First-principles data

Compound, Symmetry, Case, Theory, Remark, Result, lab value
rhombohedral strontium aluminum antimonide SrAl2Sb2, R-3m, at 600 K, r²SCAN+rVV10, -, lattice thermal conductivity 4.6 W/mK; isotopically pure κph 4.6 W/mK; lattice thermal conductivity of a polycrystal with 100 nm grains 3.5 W/mK; lattice component of thermal diffusivity 3.3 mm²/s; volumetric specific heat at constant volume 1.37 MJ/(m³ K); specific-heat-weighted anharmonic phonon linewidth in percent of frequency 1.8, -
monoclinic SnSeS, C2/m, at 600 K, r²SCAN+rVV10, -, "a-axis lattice thermal conductivity 0.90 W/mK; κL,b 5.5 W/mK; κph ∥ c 5.7 W/mK", -
orthorhombic lanthanum copper oxide LaCuO3, Ama2, at 600 K, r2SCAN, -, "a-axis lattice thermal conductivity 6.2 W/mK; κL,b 4.3 W/mK; κph ∥ c 3.8 W/mK", -
hexagonal potassium silver telluride KAgTe, P6_3/mmc, at 300 K, r²SCAN+rVV10, -, lattice thermal conductivity 1.4 W/mK; isotopically pure κph 1.4 W/mK; lattice thermal conductivity of a polycrystal with 100 nm grains 1.0 W/mK; lattice component of thermal diffusivity 1.1 mm²/s; volumetric specific heat at constant volume 1.32 MJ/(m³ K); specific-heat-weighted anharmonic phonon linewidth in percent of frequency 5.3, -
triclinic MgCrV(PO4)2F2, P-1, at 300 K, r²SCAN+U, -, "a-axis lattice thermal conductivity 7.4 W/mK; κL,b 11 W/mK; κph ∥ c 6.6 W/mK", -
LaGaSe2, Pm, at 300 K, r²SCAN+rVV10, -, lattice thermal conductivity 3.5 W/mK; isotopically pure κph 3.6 W/mK; lattice thermal conductivity of a polycrystal with 100 nm grains 2.5 W/mK; lattice component of thermal diffusivity 2.2 mm²/s; volumetric specific heat at constant volume 1.62 MJ/(m³ K); specific-heat-weighted anharmonic phonon linewidth in percent of frequency 1.6, -
tetragonal rubidium indium telluride RbInTe2, I4/mcm, at 300 K, r²SCAN+rVV10, -, "a-axis lattice thermal conductivity 1.0 W/mK; κL,b 1.0 W/mK; κph ∥ c 2.4 W/mK", -
monoclinic CsSbO2, C2/c, at 300 K, r2SCAN, -, lattice thermal conductivity 1.3 W/mK; isotopically pure κph 1.4 W/mK; lattice thermal conductivity of a polycrystal with 100 nm grains 1.2 W/mK; lattice component of thermal diffusivity 0.92 mm²/s; volumetric specific heat at constant volume 1.47 MJ/(m³ K); specific-heat-weighted anharmonic phonon linewidth in percent of frequency 4.2, -
PtSnSe4, P2/m, at 300 K, r²SCAN+rVV10, -, "a-axis lattice thermal conductivity 18 W/mK; κL,b 21 W/mK; κph ∥ c 1.4 W/mK", -
Ba4ZrO6, R-3c, at 600 K, r2SCAN, -, "a-axis lattice thermal conductivity 1.1 W/mK; κL,b 1.1 W/mK; κph ∥ c 1.6 W/mK", -
monoclinic rubidium sodium cobalt oxide RbNa7Co2O6, C2/m, at 300 K, r²SCAN+U, -, lattice thermal conductivity 1.4 W/mK; isotopically pure κph 1.4 W/mK; lattice thermal conductivity of a polycrystal with 100 nm grains 1.3 W/mK; lattice component of thermal diffusivity 0.62 mm²/s; volumetric specific heat at constant volume 2.30 MJ/(m³ K); specific-heat-weighted anharmonic phonon linewidth in percent of frequency 6.7, -
BiCuS2, Pnma, at 300 K, r²SCAN+rVV10, -, "a-axis lattice thermal conductivity 2.7 W/mK; κL,b 4.3 W/mK; κph ∥ c 1.8 W/mK", thermal conductivity 0.5 W/(m K) (300 K)
A15 V3Rh, -, at 600 K, r2SCAN, "metallic, and in good metals electrons carry most of the heat; by r2SCAN, their part is 32 W/(m K) at 300 K; the lattice part leaves out scattering by electrons, so may be too high", lattice thermal conductivity 27 W/mK; isotopically pure κph 27 W/mK; lattice thermal conductivity of a polycrystal with 100 nm grains 19 W/mK; lattice component of thermal diffusivity 9.1 mm²/s; volumetric specific heat at constant volume 3.02 MJ/(m³ K); specific-heat-weighted anharmonic phonon linewidth in percent of frequency 0.33, -
orthorhombic CuNb2O6 (copper(II) niobate), Pbcn, at 600 K, r2SCAN, -, "a-axis lattice thermal conductivity 2.2 W/mK; κL,b 2.9 W/mK; κph ∥ c 2.9 W/mK", -
rhombohedral Sr4N2HBr, R-3m, at 300 K, r2SCAN, -, lattice thermal conductivity 4.1 W/mK; isotopically pure κph 4.1 W/mK; lattice thermal conductivity of a polycrystal with 100 nm grains 3.1 W/mK; lattice component of thermal diffusivity 2.5 mm²/s; volumetric specific heat at constant volume 1.64 MJ/(m³ K); specific-heat-weighted anharmonic phonon linewidth in percent of frequency 3.4, -
tetragonal CuIn3Sb2Te2, P-4m2, at 600 K, r²SCAN+rVV10, -, "a-axis lattice thermal conductivity 3.1 W/mK; κL,b 3.1 W/mK; κph ∥ c 2.5 W/mK", -
trigonal SrMoSbO6, P-31c, at 300 K, r²SCAN+U, -, "a-axis lattice thermal conductivity 3.5 W/mK; κL,b 3.5 W/mK; κph ∥ c 2.1 W/mK", -
orthorhombic Sc2TeS2, Immm, at 300 K, r²SCAN+rVV10, -, "a-axis lattice thermal conductivity 7.8 W/mK; κL,b 8.0 W/mK; κph ∥ c 5.6 W/mK", -
wakefieldite-(Nd) (neodymium orthovanadate), -, at 600 K, r2SCAN, -, lattice thermal conductivity 4.5 W/mK; isotopically pure κph 4.5 W/mK; lattice thermal conductivity of a polycrystal with 100 nm grains 3.6 W/mK; lattice component of thermal diffusivity 1.7 mm²/s; volumetric specific heat at constant volume 2.60 MJ/(m³ K); specific-heat-weighted anharmonic phonon linewidth in percent of frequency 4.2, -
CaAsP, Pm, at 300 K, r2SCAN, -, "a-axis lattice thermal conductivity 2.8 W/mK; κL,b 7.4 W/mK; κph ∥ c 2.5 W/mK", -
trigonal P (elemental phosphorus), P-3m1, at 600 K, r²SCAN+rVV10, -, "a-axis lattice thermal conductivity 46 W/mK; κL,b 46 W/mK; κph ∥ c 3.1 W/mK", -
InGaSb2, I-42d, at 600 K, r²SCAN+rVV10, -, "a-axis lattice thermal conductivity 6.0 W/mK; κL,b 6.0 W/mK; κph ∥ c 5.5 W/mK", -
orthorhombic cordierite Mg2Al4Si5O18, -, at 600 K, r2SCAN, -, "a-axis lattice thermal conductivity 3.1 W/mK; κL,b 3.6 W/mK; κph ∥ c 4.5 W/mK", -
monoclinic Li4FeSbO6, C2, at 300 K, r²SCAN+U, -, lattice thermal conductivity 2.8 W/mK; isotopically pure κph 2.8 W/mK; lattice thermal conductivity of a polycrystal with 100 nm grains 2.2 W/mK; lattice component of thermal diffusivity 0.82 mm²/s; volumetric specific heat at constant volume 3.39 MJ/(m³ K); specific-heat-weighted anharmonic phonon linewidth in percent of frequency 7.6, -